First-principles data

At the DFT (LDA) level, CrRh<sub>2</sub>S<sub>4</sub> (chromium rhodium sulfide) in #227 (remark: doubtful: it includes the strain energy of another functional's geometry) shows a formation energy of -0.61 eV/atom. According to rVV10, Mo2 Re1 S3 Se3 in Cm, No. 8 has a formation energy of -0.58 eV/atom. According to SevenNet-0 (machine-learned potential), ordered Ca<sub>2</sub>Au<sub>2</sub>As<sub>0.5</sub>P<sub>0.5</sub>Bi in #156 has a formation energy of -0.73 eV/atom. According to DFT (r2SCAN), ScTiTaO<sub>6</sub> (scandium titanium tantalum oxide) in #163 has a formation energy of -3.41 eV/atom. At the r²SCAN+D4 level, ordered In<sub>0.75</sub>Ga<sub>0.25</sub>Se in #156 shows a formation energy of -0.65 eV/atom. At the DFT (r2SCAN) level, Al<sub>3</sub>GaInSb<sub>7</sub>Y<sub>2</sub> in #8 shows a formation energy of -0.36 eV/atom. Experiment gives Ti2Ni (Fd-3m) a formation enthalpy of -20 kcal/mol (298 K). According to MS-B86bl, Ti<sub>2</sub>Ni intermetallic in #140 has a formation energy of -0.29 eV/atom. At the DFT (LDA) level, InGaB2N4 in P3m1 shows a formation energy of -0.40 eV/atom. According to PET-OMAD-S (machine-learned potential), Mg6Pd8BiAs in P2/m has a formation energy of -0.60 eV/atom. According to vdW-DF3-opt2, TaZnAl2 in I4/mmm has a formation energy of -0.19 eV/atom. According to DFT (r2SCAN), Mn<sub>14</sub>FeSn intermetallic in #38 (remark: doubtful) has a formation energy of 0.14 eV/atom. At the vdW-DF2 level, Al1 Bi2 In4 P3 in I-4m2, No. 119 shows a formation energy of -0.12 eV/atom. At the DFT (r2SCAN) level, MnCuPt<sub>6</sub> intermetallic in #139 (remark: doubtful: it includes the strain energy of another functional's geometry) shows a formation energy of -0.31 eV/atom. At the DFT-PBEsol level, CoPt<sub>6</sub>Ni intermetallic in #123 shows a formation energy of -0.07 eV/atom. Experimentally, BiTe (P-3m1) has a formation enthalpy of -34 kJ/mol, or -0.1762 eV/atom (298 K, EMF of concentration cells). At the rSCAN level, bismuth monotelluride (BiTe) in #216 shows a formation energy of 0.24 eV/atom. At the MS0 level, ZrTi<sub>2</sub>Se<sub>6</sub> (zirconium titanium selenide) in #12 (remark: doubtful: it includes the strain energy of another functional's geometry) shows a formation energy of -1.25 eV/atom. According to WC, ordered Mg<sub>0.25</sub>Cd<sub>0.75</sub>Se<sub>0.25</sub>Te<sub>0.75</sub> in #38 (remark: doubtful: it includes the strain energy of another functional's geometry) has a formation energy of -0.49 eV/atom. According to OFR2, SrHg<sub>2</sub>Sn<sub>2</sub> intermetallic in #11 has a formation energy of -0.35 eV/atom. According to DFT (r2SCAN), CoNi<sub>3</sub>Al<sub>2</sub> intermetallic in #99 (remark: doubtful: it includes the strain energy of another functional's geometry) has a formation energy of -0.37 eV/atom. According to SevenNet-0+D3(BJ) (machine-learned potential), LiTaO<sub>2</sub> (lithium tantalum oxide) in #194 has a formation energy of -2.42 eV/atom. According to hybrid DFT (HSE06), ordered Mg<sub>0.4</sub>Cd<sub>0.6</sub>S<sub>0.8</sub>Te<sub>0.2</sub> in #160 (remark: doubtful: it includes the strain energy of another functional's geometry) has a formation energy of -0.93 eV/atom. According to mBEEF, Ce2FeRuSi2 in P-4m2 (remark: doubtful: it includes the strain energy of another functional's geometry) has a formation energy of -0.62 eV/atom. At the DFT (r2SCAN) level, CoCu<sub>3</sub>Pt<sub>4</sub> intermetallic in #123 shows a formation energy of -0.17 eV/atom. At the DFT-PBEsol level, ScCuHf<sub>2</sub>N<sub>4</sub> (scandium copper hafnium nitride) in #63 shows a formation energy of -1.37 eV/atom.